rock-salt NaBr (Fm-3m) by r2SCAN+D3 => volume per atom 25.5 A^3/atom [lab value: volume 26.65 Å³/atom (305 K, diffraction)]
lacunar spinel V4GaSe8 (F-43m) by DFT (r2SCAN) => unit cell dimension a 10.207 Å [lab value: a = 10.141 Å (cubic lacunar spinel, powder, 300 K, x-ray diffraction)]
ReK2H9 (P-62m) by r2SCAN+rVV10, corrected for spin-orbit coupling => enthalpy of formation -0.32 eV per atom
CdLi2GeS4 (Pmn21), r2SCAN-optimized structure by CAM-B3LYP => theoretical smallest direct gap 6.20 eV [lab value: band gap 3.15 eV]
In2Na2GeSe6 (Cc), geometry optimized at the r²SCAN+rVV10 level by LC-ωPBE => theoretical smallest direct gap 7.07 eV [lab value: band gap 2.47 eV (powder, UV-vis-NIR diffuse reflectance)]
K2Cd(CN)4 (Fd-3m) by optB86b-vdW => unit cell dimension a 12.813 Å [lab value: a = 12.84 Å (spinel)]
CuN3 (I41/a) by HSE06+D3 => enthalpy of formation 0.66 eV per atom [lab value: formation enthalpy 280.3 kJ/mol (298.15 K)]
BaV2O6·H2O (P212121) by r2SCAN0 => theoretical energy band gap 5.97 eV
CrSi (P213) by DFT-PBE => unit cell dimension a 4.596 Å [lab value: a = 4.622 Å (B20)]
CaTi2O4-type Cr2MgO4 by hybrid DFT (HSE06) => local spin moment on Cr 2.40 Bohr magnetons [lab value: Cr2MgO4 (I41/amd): ordered moment 1.63 μB (for Cr, neutron powder diffraction)]
K2Mn(SO4)2·2H2O (P-1) by DFT-PBE => theoretical energy band gap 2.69 eV
NaH (Fm-3m) by vdW-DF3-opt2 => enthalpy of formation -0.27 eV per atom [lab value: formation enthalpy -13.7 kcal/mol (rock-salt, 298 K)]
half-Heusler MnPtSn (F-43m) by MS2 => net magnetization 1.32 μB/atom [lab value: saturation moment per atom 1.17 μB (ground state)]
α-NbO2 (I41/a) by DFT (LDA) => elastic stiffness coefficient c33 426 GPa, elastic stiffness coefficient c44 87.0 GPa, elastic stiffness coefficient c66 49.3 GPa [lab value: C33 388 GPa (295 K, ultrasonic velocities), C44 94 GPa (295 K, ultrasonic velocities), C66 57 GPa (single crystal, 293 K)]
Hf3Ge2 (P4/mbm) by DFT-PBEsol => unit cell dimension a 7.078 Å, cell parameter along the c axis 3.657 Å [lab value: a = 7.06, c = 3.72 Å (U3Si2 type)]
CsSCN (Pnma) by HSE06+D3 => unit cell dimension a 7.916 Å, length of lattice vector b 6.226 Å, cell parameter along the c axis 8.297 Å [lab value: a = 7.978, b = 6.332, c = 8.332 Å (diffraction, on the paper's own axes)]
rock-salt LiBr (Fm-3m) by DFT-PBEsol => bulk elastic modulus 29 GPa [lab value: bulk modulus 24.1 GPa (ultrasonic)]
Au2Nb (P6/mmm) by AM05 => enthalpy of formation -0.19 eV per atom
magnetoplumbite (Fe12PbO19) by revPBE+D3 (remark: D3 may have made this false) => theoretical energy band gap 0.00 eV [lab value: band gap 2.3 eV (n-type electrode)]
SnZnSb2 (I-42d) by DFT (r2SCAN) => unit cell dimension a 6.311 Å, cell parameter along the c axis 12.667 Å [lab value: a = 6.284, c = 12.556 Å (295 K, powder XRD)]
chalcopyrite InAgSe2 (I-42d), geometry optimized at the r²SCAN+rVV10 level by hybrid DFT (HSE06) => theoretical energy band gap 0.93 eV [lab value: band gap 1.18 eV]
Gd2Ba3P4S16 (Pbcn) by revPBE+D3 => enthalpy of formation -1.27 eV per atom
BiTl2P2S7 (C2/c) by hybrid DFT (HSE06) => volume per atom 27.7 A^3/atom [lab value: volume 25.30 Å³/atom (175 K, diffraction)]
cubic BAs (F-43m) by PBE0 => Γ-point TO mode frequency 721 cm^-1 [lab value: zone-centre TO phonon 695 cm⁻¹ (zinc blende, Raman scattering)]
kesterite ZnCu2GeSe4 by HSE06+D3 => unit cell dimension a 5.549 Å, cell parameter along the c axis 10.969 Å [lab value: a = 5.61 Å (X-ray diffraction)]
Cd4As2Br3 (Pa-3) by revPBE => enthalpy of formation -0.52 eV per atom
Sn3CdCs2Se8 (P212121) by BLYP (remark: it relaxed far from the starting structure) => volume per atom 44.0 A^3/atom [lab value: volume 33.44 Å³/atom (293 K, diffraction)]
A15 AuZr3 by DFT (r2SCAN) => cohesion energy 5.47 eV per atom
PdSe (P42/mbc) by hybrid DFT (HSE06) => unit cell dimension a 11.630 Å, cell parameter along the c axis 7.069 Å [lab value: a = 11.565, c = 6.998 Å (153 K, diffraction)]
α-IrV (Cmmm) by optB88-vdW => unit cell dimension a 5.814 Å, length of lattice vector b 6.752 Å, cell parameter along the c axis 2.814 Å [lab value: a = 5.791, b = 6.756, c = 2.796 Å (diffraction, on the paper's own axes)]
Li2B4O7 (I41cd) by r2SCANh, Reuss's bound, as under hydrostatic pressure => bulk elastic modulus 38 GPa
ZrCuRbS3 (Cmcm) by rev-vdW-DF2 => enthalpy of formation -1.37 eV per atom